{"formula": "trigonal SbTe2", "sg": "P-3m1", "xc": "r2SCAN, from the Fermi surface", "mean plasma frequency [eV]": 7.49}
{"formula": "Na3YF6", "sg": "P-1", "xc": "r2SCAN, at 0 K, by one route", "spontaneous polarisation [μC/cm²]": 0.0}
{"formula": "orthorhombic potassium cyanate (KOCN)", "sg": "Amm2", "xc": "DFT-r2SCAN", "volume [Å³ per atom]": 19.5}
{"formula": "K6BaS4", "sg": "P42/nmc", "case": "gap: HSE06, wavelength: 589, thickness: 500", "xc": "an independent-particle absorption spectrum (r2SCAN, shifted to HSE06's gap)", "calculated height of the onset of absorption above the band gap [eV]": 0.32, "refractive index at 589 nm": 1.84, "birefringence at 589 nm": 0.023}
{"formula": "LaTeF", "sg": "P63/mmc", "xc": "r2SCAN+rVV10", "formation energy [eV per atom]": -3.09}
{"formula": "tetragonal AcNiGe3", "sg": "I4mm", "xc": "DFT-r2SCAN", "density [g/cm³]": 8.48, "energy above competing phases [meV/atom]": -10, "cohesive energy [eV/atom]": 4.55, "states at Fermi level [per eV per atom]": 0.22}
{"formula": "orthorhombic CaYPtSi3", "sg": "Imm2", "xc": "DFT-r2SCAN", "density [g/cm³]": 5.75, "cohesive energy [eV/atom]": 5.20, "states at Fermi level [per eV per atom]": 0.47}
{"formula": "Ca2SnO4", "sg": "Pbam", "xc": "DFT-HSE06", "formation energy [eV per atom]": -2.53}
{"formula": "Zr2Pd2GaBi", "sg": "P-4m2", "xc": "DFT-r2SCAN", "bulk modulus [GPa]": 124}
{"formula": "rhombohedral PtTe", "sg": "R-3m", "xc": "phonons alone in PBEsol, at 300 K", "mean free path of electrons at 300 K [nm]": 9.2}
{"formula": "Cd2ZnO3", "sg": "Cmc21", "xc": "DFT-r2SCAN", "formation energy [eV per atom]": -1.33}
{"formula": "orthorhombic NaZn2InTe4", "sg": "Pmn21", "xc": "DFT-r2SCAN", "density [g/cm³]": 4.88, "energy above competing phases [meV/atom]": 35, "cohesive energy [eV/atom]": 2.56}
{"formula": "rhombohedral TlYSe2", "sg": "R-3m", "xc": "r2SCAN+rVV10", "mean electron effective mass [electron masses]": 0.79}
{"formula": "Sc2WO6", "sg": "P212121", "xc": "an optimally tuned hybrid with spin-orbit coupling", "calculated band gap [eV]": 5.00}
{"formula": "trigonal Zn4Sb2O9", "sg": "P-3c1", "xc": "DFT-r2SCAN", "mean electron effective mass [electron masses]": 0.25}
{"formula": "hexagonal Pt3Tl2Pb", "sg": "P6/mmm", "xc": "DFT-PBE", "formation energy [eV per atom]": -0.05}
{"formula": "YZn5", "sg": "P6/mmm", "xc": "DFT-r2SCAN", "highest vibration at Γ, without the longitudinal shift [cm⁻¹]": 246, "lowest optical vibration [cm⁻¹]": 77, "frequency of Y in step with its own copies [cm⁻¹]": 133}
{"formula": "Li2CN2", "sg": "I4/mmm", "measured": "volume 11.78 Å³/atom (diffraction)", "xc": "r2SCAN+D4", "volume [Å³ per atom]": 11.6}
{"formula": "hexagonal silver thiocyanate (AgSCN)", "sg": "P63mc", "xc": "DFT-r2SCAN", "electronic permittivity": 3.35, "lowest optical vibration at Γ [cm⁻¹]": 10, "highest vibration at Γ, with the longitudinal shift [cm⁻¹]": 2219}
{"formula": "LiNi3Ge", "sg": "R3m", "xc": "PET-OMat, Reuss's bound at 300 K (on a structure that the potential relaxed and DFT didn't)", "Reuss bulk modulus at 300 K by a learned potential [GPa]": 134}
{"formula": "orthorhombic RbCaI3", "sg": "Pnma", "xc": "r2SCAN+rVV10", "mean electron effective mass [electron masses]": 0.77}
{"formula": "Na2SbBr4", "sg": "I4/mmm", "xc": "r2SCAN+rVV10, from the optical spectrum", "plasma energy of the free electrons [eV]": 3.88}
{"formula": "Zn4Ge3Mo3O16", "sg": "Pmc21", "xc": "r2SCANh", "volume [Å³ per atom]": 10.6}
{"formula": "orthorhombic lithium metaborate (LiBO2)", "sg": "Pna21", "measured": "LiBO2 (P21/c): optical gap 7.56 eV (vacuum-UV transmission cutoff)", "xc": "DFT-HSE06", "calculated least direct gap [eV]": 10.40}
{"formula": "B2 MgAg", "sg": "Pm-3m", "xc": "DFT-PBEsol", "phonon-limited resistivity at 300 K along the best direction [μΩ cm]": 3.74, "ratio of the highest to the lowest resistivity by direction": 1.00, "resistivity at 300 K of a square wire 8 nm wide [μΩ cm]": 12.8}
{"formula": "tetragonal Sr2Lu3As3", "sg": "I4/mmm", "xc": "r2SCAN+rVV10", "formation energy [eV per atom]": -1.22}
{"formula": "hexagonal TiBeB4", "sg": "P6/mmm", "xc": "DFT-r2SCAN", "density [g/cm³]": 3.48, "cohesive energy [eV/atom]": 5.93, "states at Fermi level [per eV per atom]": 0.137}
{"formula": "tetragonal Pd2SBr2", "sg": "I41/amd", "xc": "rev-vdW-DF2", "formation energy [eV per atom]": -0.30}
{"formula": "orthorhombic CaAgAsO4", "sg": "Cmcm", "xc": "DFT-r2SCAN", "electronic permittivity by r2SCAN": 3.50}
{"formula": "trigonal ScCuAsI", "sg": "P-3m1", "xc": "DFT-r2SCAN", "formation energy [eV per atom]": -1.01}
{"formula": "Cu2C6N5H4Br", "sg": "Cc", "xc": "DFT-HSE06", "calculated least direct gap [eV]": 2.56}
{"formula": "rhombohedral RbAsCl6", "sg": "R-3", "xc": "rev-vdW-DF2", "formation energy [eV per atom]": -1.01}